DFT results

Formula; Symmetry; System; expt.; Theory; Remark; Result
RhS2Tl; R3m, No. 160; -; -; DFT (PBEsol); without LO-TO splitting; highest-frequency Γ mode without LO–TO splitting 309 1/cm
IrNi2PtSc2; P1, No. 1; -; -; HSE12s; -; calculated bandgap energy 0.00 eV
S7SnY4; P-3m1, No. 164; -; -; SCAN+rVV10; -; hole eff. mass (directional harmonic avg.) 1.319 m_e
Ag6AuCuSc4; I4mm, No. 107; -; -; HSE06 hybrid DFT; -; calculated bandgap energy 0.00 eV
L21 Co2FeSi; -; -; formation enthalpy -154 kJ/mol (powder, 298 K, high-temperature direct synthesis calorimetry); PET-OMat-S (machine-learned potential); -; E_f -0.37 eV/atom
Cu3Ag; I4/mmm; on the lattice of Cu3In; -; HSE06 hybrid DFT; doubtful; mean Fermi speed 12.97 10⁵ m/s
Ca3Ga4Si2; C2/m, No. 12; uniaxial strain ∥ [100]: +2%; -; DFT (PBEsol); -; cell volume per atom 21.6 A^3/atom
Fe3Ni5; R-3m; at 5 GPa; -; r2SCAN meta-GGA; -; volume change -2.376 %
LaYNi4Ga2; P-6m2; -; -; DFT (PBEsol); -; "cell parameter a 4.125 Å; unit-cell edge length c 9.093 Å; density 7.462 g/cm3; nearest-neighbor distance averaged over all atoms 2.512 Å"
FeMg2NPd; P4/mmm, No. 123; -; -; DFT (PBEsol); -; "electronic DOS in a window of about ±0.2 eV centered on the Fermi energy 0.480 states/eV per atom; spin polarisation in the vicinity of the Fermi level -7.09 %; maximum site-projected spin moment 0.165 μ_B"
C3H5N9; P-1; at 3 GPa; -; PBE0; -; calculated bandgap energy 5.13 eV
BrO2U; Cmcm, No. 63; -; -; B3PW91; -; net spin moment 0.25 Bohr magnetons per atom
Cs3RhF6; R-3; -; -; GW (G0W0 from HSE06); -; calculated minimum direct energy gap 7.004 eV
Ag3Se4V; P-42m, No. 111; -; -; DFT (PBEsol); -; cell volume per atom 23.5 A^3/atom
LaY2Al3O9; Cm; -; -; GW (G0W0 from HSE06); -; calculated bandgap energy 4.40 eV
LuMoO4; C2/c, No. 15; -; -; r2SCAN meta-GGA; -; calculated bandgap energy 0.00 eV
FePtTiZn; F-43m, No. 216; -; -; DFT-LDA; -; electronic DOS in a window of about ±0.4 eV centered on the Fermi energy 0.406 states/eV per atom
Ca2Rh; Pnma, No. 62; -; -; PET-OMat-S (machine-learned potential); without LO-TO splitting; highest-frequency Γ mode without LO–TO splitting 216 1/cm
Ge2Bi2Te5; P1; P1 order with 56% unlike pairs; -; r2SCAN meta-GGA; -; relative energy E_rel (reference: Cm ordering) 0.908 meV/atom
BaAg2Ge2; I4/mmm; +1.6% uniaxial strain along [100]; -; MVS; -; calculated bandgap energy 0.00 eV
Pb2Hg3SnS6; P3m1; -; -; r2SCAN meta-GGA; -; calculated bandgap energy 0.00 eV
In2Al10AsP7Sb4; Cm; -; -; SCAN0; -; calculated bandgap energy 1.61 eV
CuGe2InO6; R3, No. 146; at the lattice parameters of CuInSi2O6; -; DFT (PBEsol); -; electronic DOS in a window of about ±0.2 eV centered on the Fermi energy 0.371 states/eV per atom
L12 AuCu3; Pm-3m, No. 221; -; volume 13.08 Å³/atom (diffraction); r2SCAN meta-GGA; -; cell volume per atom 13.2 A^3/atom
CoGa2MgRh4; P4/mmm, No. 123; [001], [110] shear strain component = +1.2%; -; r2SCAN meta-GGA; -; "electronic DOS in a window of about ±0.2 eV centered on the Fermi energy 0.268 states/eV per atom; spin polarisation in the vicinity of the Fermi level -20.74 %; maximum site-projected spin moment 2.293 μ_B; τ_shear 1.329 GPa"
Al3Ba2In5; P-4m2, No. 115; biaxially strained by -0.75% in the (001) plane; -; r2SCAN meta-GGA; -; "cell parameter a 4.804 Å; unit-cell edge length c 11.80 Å; density 5.669 g/cm3; nearest-neighbor distance averaged over all atoms 2.977 Å; distance from aluminum to the closest atom in its first coordination shell 2.738 Å; longest Al–neighbour distance in the first coordination sphere 2.794 Å"
Ac2BrILu4O8; I4/mmm, No. 139; -; -; MACE-MPA-0+D3(BJ) (machine-learned potential); -; cell volume per atom 18.2 A^3/atom
Cu4In3Bi; C2/c; -; -; HSE12; -; electronic DOS in a window of about ±0.4 eV centered on the Fermi energy 0.280 states/eV per atom
LaSH; P-6m2; -; -; DFT (PBEsol); -; lowest zone-center optical phonon frequency (negative if imaginary) 207.3 1/cm
PbRbTe2; I4/mcm, No. 140; -; -; HSE06 hybrid DFT; doubtful: it includes the strain energy of another functional's geometry; E_f -0.61 eV/atom
HfO6SnSr2; C2/m, No. 12; -; -; MACE-MPA-0 (machine-learned potential); -; compression modulus 150 GPa
Al3CuNiPtZr3; P-6, No. 174; -; -; DFT (PBEsol); -; "electronic DOS in a window of about ±0.2 eV centered on the Fermi energy 0.521 states/eV per atom; Hill shear modulus 65.31 GPa; polycrystalline Young's modulus (Hill) 170.9 GPa; second-order elastic constant C11 228.9 GPa; second-order elastic constant C12 84.92 GPa; second-order elastic constant C13 132.1 GPa"